Heusler Pd₂MnSn by r2SCAN -> cell length a 6.395 Å; vs measured: a = 6.383 Å (diffraction)
rock-salt CaSe (space group Fm-3m) by PBE -> formation enthalpy -2.0 eV atom⁻¹; vs measured: formation enthalpy = -368.2 kJ/mol (B1, 298.15 K)